crystal; symmetry; system; lab value; theory; remark; volume per atom [Å³ per atom]
ZrTi3O8; P1; -; -; SevenNet-l3i5 (machine-learned potential); -; 12.6
Sc3InN4; R-3m; -3% uniaxial strain along [0001]; -; PET-OMAD-S+D3(BJ) (machine-learned potential); -; 11.0
matlockite-type SmOCl; -; -; volume = 17.76 Å³/atom (diffraction); PET-OMat-S (machine-learned potential); -; 18.2
Sr2ZrVS6; P-3m1; -; -; PBE; -; 23.0
3R-MoSSe; R3m; -; -; rev-vdW-DF2; -; 19.2
W2N; P-31m; -2% biaxial strain in the (0001) plane; -; PET-OMat-S (machine-learned potential); -; 12.3
wurtzite GaAs; P63mc; -; GaAs (F-43m): volume = 22.59 Å³/atom (diffraction); revPBE; -; 24.8
CoCu; Cmmm; at 5 GPa; -; MEAM (force field); doubtful: it relaxed to a cell whose proportions differ from the given one's by over 8%; 11.5
IrP4; Immm; -; -; PBE+D3(BJ); -; 14.9
NbSiC2; Pm; -; -; PBEsol; -; 11.8
ZrTiO4; Pmma; -4.5% biaxial strain in the (001) plane; -; PET-MAD-S 1.6 (machine-learned potential); -; 12.5
HgZnSe2; P3m1; -; -; PBE; -; 27.0